First-principles data

PET-MAD-S 1.6 (machine-learned potential) gives orthorhombic Ag2FBr (Pmmn) a volume of 19.3 Å³/atom.
r2SCAN+D3(BJ) gives hexagonal AlBNSb (P-6m2) a volume of 19.9 Å³/atom.
PBE+D3(BJ) gives hexagonal lutetium monosulfide (P6_3/mmc) a volume of 19.3 Å³/atom. Experimentally, LuS (Fm-3m) has a volume of 18.82 Å³/atom (diffraction).
rev-vdW-DF2 gives orthorhombic ordered CdSe0.5Te0.5 (Pmmn) a volume of 25.8 Å³/atom.
r2SCAN predicts that rhombohedral ordered Cd0.5Hg0.5CS3 (R-3) has a volume of 20.5 Å³/atom.
SevenNet-l3i5+D3(BJ) (machine-learned potential) gives trigonal ordered AlTe0.25Se0.25S0.5 (P3m1) (+1% biaxial strain parallel to (0001)) a volume of 25.1 Å³/atom.
SevenNet-l3i5 (machine-learned potential) predicts that monoclinic TiSi3O8 (C2/m) has a volume of 8.6 Å³/atom.
GFN1-xTB (tight binding) predicts that body-centered cubic elemental ruthenium has a volume of 15.2 Å³/atom. In the lab, Ru (P63/mmc) shows a volume of 13.55 Å³/atom (diffraction).
PBEsol predicts that tetragonal Pb2TiSnO6 (I4mm) has a volume of 12.9 Å³/atom.
LDA predicts that tetragonal caesium superoxide (-2% biaxial strain parallel to (001)) has a volume of 20.1 Å³/atom. Experimentally, unstrained CsO2 (I4/mmm) has a volume of 24.55 Å³/atom (diffraction).
rigid-ion Morse (force field) predicts that monoclinic SnTi2O6 (C2) (remark: doubtful: this method may have relaxed the cell to another structure than the given one) has a volume of 20.7 Å³/atom.
r2SCAN predicts that CoSi (Fm-3m) has a volume of 12.4 Å³/atom.
PBEsol predicts that trigonal In2BSb3 (P-3m1) (-1% biaxial strain parallel to (11-20)) has a volume of 23.0 Å³/atom.
PBE gives MnP-type palladium monosilicide (Pnma) (+2.4% biaxial strain parallel to (010)) a volume of 15.2 Å³/atom. Measurements on unstrained PdSi (Pnma) find a volume of 14.51 Å³/atom (diffraction).
PET-OMat-S (machine-learned potential) predicts that Cd3S2Se (P3m1) has a volume of 27.4 Å³/atom.
PET-OMat-S (machine-learned potential) predicts that rhombohedral lithium metaniobate (R3m) has a volume of 13.0 Å³/atom. When LiNbO3 (R3c) is measured, the volume is 10.62 Å³/atom (diffraction).
PBE gives hexagonal ordered YGa0.5Al0.5O3 (P-6m2) a volume of 12.5 Å³/atom.
MACE-MPA-0 (machine-learned potential) predicts that FeCoB2 (Pmn21) has a volume of 7.7 Å³/atom.
PBEsol predicts that CsRbLi4Cl6 (C2/m) has a volume of 23.4 Å³/atom.
revPBE gives monoclinic ordered Mg0.25Zn0.75O (Cm) (under an applied pressure of 5 GPa) a volume of 12.2 Å³/atom.
PBEsol predicts that tetragonal MgLa2SiO6 (P4/mmm) has a volume of 10.9 Å³/atom.
PBEsol predicts that tetragonal Cs6CoZnCl10 (I-42m) (-1.6% [110] uniaxial strain) has a volume of 32.8 Å³/atom.
PBEsol predicts that orthorhombic ordered Ba0.5Sr0.5Hf0.5Zr0.5O3 (Pmmm) has a volume of 14.2 Å³/atom.
PBE predicts that Ti4Ta3VC8 (C2/m) (+1.2% uniaxial strain along [001]) has a volume of 10.6 Å³/atom.
PBE predicts that VHfCN (P4/mmm) (-2% biaxial strain in the (001) plane) has a volume of 10.4 Å³/atom.
PET-MAD-S 1.6 (machine-learned potential) predicts that rock-salt CaSe (Fm-3m) (-1.2% uniaxial strain along [111]) has a volume of 26.1 Å³/atom.
rev-vdW-DF2 gives tetragonal ordered Mg0.5Cd0.5PbO2 (P4mm) (under an applied pressure of 4 GPa) a volume of 15.7 Å³/atom.
PET-OMat-S (machine-learned potential) gives hexagonal ScRuGe (P-62m) (-3.6% biaxial strain parallel to (0001)) a volume of 16.3 Å³/atom.
PBE gives rhombohedral BiIn3O6 (R3) a volume of 14.1 Å³/atom.
PBEsol gives orthorhombic TiNiSi (Pnma) (+1.5% biaxial strain in the (001) plane) a volume of 13.1 Å³/atom. Measurements on unstrained TiNiSi (Pnma) find a volume of 13.19 Å³/atom (diffraction).
PET-OMat-S (machine-learned potential) predicts that orthorhombic ordered In0.2Ga0.4Al0.4P (Imm2) (-1.2% biaxial strain parallel to (010)) has a volume of 21.5 Å³/atom.
PBE gives cubic Tm3Co6Hg2 (Im-3m) a volume of 17.2 Å³/atom.